How well do first-principles methods describe LuRu3B2 (P6/mmm)?

### Volume
| source | value | notes |
|---|---|---|
| GGA-PBE | 13.05 Å³/atom | calculated |
| GAM | 12.81 Å³/atom | calculated |
| r2SCAN+SOC | 12.84 Å³/atom | calculated |
| MACE-MPA-0 (machine-learned potential) | 13.14 Å³/atom | calculated |
| r²SCAN | 12.85 Å³/atom | calculated |
| PET-OMat-S (machine-learned potential) | 13.01 Å³/atom | calculated |
| GGA-PBEsol | 12.66 Å³/atom | calculated |
| HSE06 | 12.73 Å³/atom | calculated |
| measured | 12.88 Å³/atom | diffraction |

### Band gap
| source | value | notes |
|---|---|---|
| HSE06 | 0.00 eV | calculated |
| PBEsol+DMFT | 0.00 eV | calculated |
| GGA-PBE | 0.00 eV | calculated |
| GAM | 0.00 eV | calculated |
| r²SCAN | 0.00 eV | calculated |
| optB88-vdW | 0.00 eV | calculated |
| WC | 0.00 eV | calculated |
| r2SCAN+SOC | 0.00 eV | calculated |
| rSCAN | 0.00 eV | calculated |
| LDA | 0.00 eV | calculated |
| GGA-PBEsol | 0.00 eV | calculated |
| measured | 0 eV | a metal, no gap |

### Lattice constant c
| source | value | notes |
|---|---|---|
| GGA-PBEsol | 2.993 Å | calculated |
| r²SCAN | 3.007 Å | calculated |
| measured | 3.016 Å | diffraction |
| measured | 3.004 Å | hexagonal CeCo3B2 type |
| measured | 3.014 Å | powder X-ray diffraction |

### Lattice constant a
| source | value | notes |
|---|---|---|
| GGA-PBEsol | 5.417 Å | calculated |
| r²SCAN | 5.44 Å | calculated |
| measured | 5.439 Å | hexagonal CeCo3B2 type |
| measured | 5.454 Å | hexagonal CeCo3B2 type |